Calculated properties

Experiment gives V2CuO6 (triclinic, P-1) a = 9.168, b = 3.543, c = 6.478 Å (crystal structure determination, on the paper's own axes). According to DFT (PBEsol), V2CuO6 in P-1 (ε_biax = +0.75% in the (010) plane) has a unit cell dimension a of 3.615 Å, a length of lattice vector b of 4.929 Å, a lattice constant c of 6.749 Å, a D_calc of 3.816 g cm⁻³, a nearest-neighbor distance averaged over all atoms of 1.736 Å and a shortest V nearest-neighbour distance of 1.660 Å.

According to DFT (PBEsol), GeSi3O8 in Immm (uniaxial [010] strain of -4.5%) has a unit cell dimension a of 5.545 Å, a length of lattice vector b of 5.713 Å, a lattice constant c of 6.009 Å, a D_calc of 4.970 g cm⁻³, a nearest-neighbor distance averaged over all atoms of 1.759 Å and a shortest Si nearest-neighbour distance of 1.719 Å.

As measured, Si2N2O (Cmc21) has a = 8.843, b = 5.473, c = 4.835 Å (on the paper's own axes). As measured, unstrained Si2N2O (orthorhombic, Cmc21) has a density of 2.81 g/cm³ (theoretical density). At the DFT-LDA level, sinoite (Si2N2O) (uniaxial [100] strain of -1%) shows a unit cell dimension a of 8.798 Å, a length of lattice vector b of 5.512 Å, a lattice constant c of 4.850 Å, a D_calc of 2.829 g cm⁻³, a nearest-neighbor distance averaged over all atoms of 1.660 Å and a shortest Si nearest-neighbour distance of 1.621 Å.

At the DFT (PBEsol) level, AuPd in R-3m (ε_biax = -0.5% in the (0001) plane) shows a unit cell dimension a of 2.818 Å, a lattice constant c of 13.83 Å, a D_calc of 15.88 g cm⁻³, a nearest-neighbor distance averaged over all atoms of 2.818 Å, a shortest Au nearest-neighbour distance of 2.818 Å and a distance from Au to its farthest first-shell neighbor of 2.822 Å.

According to r2SCAN meta-GGA, HgCd5S6 in P3m1 has a unit cell dimension a of 4.174 Å, a lattice constant c of 20.35 Å, a D_calc of 5.164 g cm⁻³, a nearest-neighbor distance averaged over all atoms of 2.550 Å, a shortest S nearest-neighbour distance of 2.546 Å and a distance from S to its farthest first-shell neighbor of 2.571 Å.

In experiments on unstrained TiSe2 (P-3m1), a = 3.534 Å. In experiments on unstrained TiSe2 (hexagonal, P-3m1), the density is 5.26 g/cm³. At the PBE+D3(BJ) level, 1T-TiSe2 (ε_biax = -3.6% in the (0001) plane) shows a unit cell dimension a of 3.357 Å, a lattice constant c of 5.995 Å, a D_calc of 5.843 g cm⁻³, a nearest-neighbor distance averaged over all atoms of 2.519 Å, a shortest Ti nearest-neighbour distance of 2.519 Å and a distance from Ti to its farthest first-shell neighbor of 2.519 Å.

According to DFT (PBEsol), NbTaO5 in Pm has a unit cell dimension a of 3.838 Å, a length of lattice vector b of 3.853 Å, a lattice constant c of 6.773 Å, a D_calc of 6.103 g cm⁻³, a nearest-neighbor distance averaged over all atoms of 1.922 Å and a conventional unit cell angle β of 106.0 deg.

According to DFT (PBE), TiWHf2O8 in C2/m (ε_biax = -0.8% in the (010) plane) has a unit cell dimension a of 9.562 Å, a length of lattice vector b of 6.273 Å, a lattice constant c of 4.762 Å, a D_calc of 8.335 g cm⁻³, a nearest-neighbor distance averaged over all atoms of 2.012 Å and a shortest Hf nearest-neighbour distance of 2.069 Å.